| crystal | space group | case | experiment | theory | remark | result |
|---|---|---|---|---|---|---|
| Mg2PN3 | #36 | - | - | PBE0 | - | theoretical smallest valence-to-conduction band gap at the same k-point 6.582 eV |
| ordered GaSb0.25As0.75 | #186 | - | GaSb0.25As0.75 (alloy, F-43m): band gap 1.08 eV (film, 300 K, photoemission) | DFT (r2SCAN) | - | theoretical E_gap 0.5 eV |
| Ta2TiSiC4 | #156 | - | - | optB86b-vdW | - | volume per atom 13 Å^3/atom |
| C8H9ClN2O3 | #2 | - | - | r2SCAN+D3(BJ) | - | volume per atom 10 Å^3/atom |
| Ag2PbSiO4 | #82 | at 16 GPa | - | evGW@r2SCAN | - | theoretical smallest valence-to-conduction band gap at the same k-point 2.385 eV |
| Ti4AlSn | P-6m2 | - | - | SevenNet-0 (machine-learned potential) | - | E_form -0.4 eV per atom |
| Ba3CaSi2O9 | #164 | - | - | MACE-MPA-0 (machine-learned potential) | without LO-TO splitting | ω_max(Γ) 741 cm⁻¹ |
| B3 HfN | - | - | HfN (Fm-3m): formation enthalpy -373.6 kJ/mol (298.15 K) | DFT-PBEsol | - | E_form -1.6 eV per atom |
| Cu4MnTe3Se | Cm | - | - | DFT (r2SCAN) | - | density of states within about 0.2 eV of the Fermi energy 0.409 states/eV per atom; spin polarisation of the electronic states near the Fermi level 32.77 %; maximum site-projected spin moment 3.867 Bohr magnetons |
| MgPb3S3Se | R3m | - | - | DFT (r2SCAN) | - | hole effective mass m_h* harmonically averaged over directions 0.212 m_0; median optical excitation energy 3.611 eV |
| ordered Sc2Te0.5Se2.5 | #5 | +3.6% strain along [100], no Poisson relaxation | - | DFT-PBEsol | doubtful | electron band mass 1.23 m_0 |
| Li3YAs2 | #164 | - | - | DFT (r2SCAN) | - | hole effective mass m_h* harmonically averaged over directions 0.287 m_0 |
| In2Al2PAs3 | #35 | biaxially strained by -3% in the (001) plane | - | DFT-PBEsol | - | volume per atom 24 Å^3/atom |
| KTaO3 | #62 | at 3 GPa | - | SG4 | - | hole effective mass m_h* harmonically averaged over directions 1.799 m_0 |
| orthorhombic MoF6 | - | - | volume 14.21 Å³/atom (diffraction) | r2SCAN+D3(BJ) | doubtful: the pseudopotential, basis or grid may have caused an error | volume per atom 13 Å^3/atom |
| Li2SnF6 | #162 | - | - | HSE12s | - | theoretical E_gap 8.4 eV |
| SrAu3 | #166 | - | - | hybrid DFT (HSE06) | - | density of states within about 0.2 eV of the Fermi energy 0.275 states/eV per atom; mean carrier speed at the Fermi energy 9.077 10⁵ m/s |
| Ca2VO4 | #122 | spin-unpolarized | - | LDA+U | doubtful: it includes the strain energy of another functional's geometry | energy relative to the ferromagnetically initialized configuration 771.6 meV per V atom |
| Bi3As5Te6 | #6 | biaxially strained by -2% in the (001) plane | - | MACE-MPA-0+D3(BJ) (machine-learned potential) | - | volume per atom 28 Å^3/atom |
| PdV7Ge4 | P-3m1 | on the lattice of PdNi7Ge4 | - | HISS | - | density of states within about 0.4 eV of the Fermi energy 0.607 states/eV per atom |
| MgGa2SiN4 | #25 | - | - | HSE12 | - | theoretical smallest valence-to-conduction band gap at the same k-point 3.366 eV |
| MgScIn6 | P4/mmm | - | - | PET-OMat-S (machine-learned potential) | - | polycrystalline shear modulus in the Voigt-Reuss-Hill approximation 13.22 GPa; isotropic Young's modulus in the Voigt–Reuss–Hill (VRH) scheme 36.38 GPa; stiffness matrix element C11 70.43 GPa; stiffness matrix element C12 37.82 GPa; stiffness matrix element C13 40.73 GPa; stiffness matrix element C33 61.70 GPa |
| Ta3V2Ni | Cmmm | - | - | RPA@r2SCAN | - | E_form 0.0 eV per atom |
| Mg2SnO4 | #12 | - | - | WC | doubtful: it includes the strain energy of another functional's geometry | E_form -2.3 eV per atom |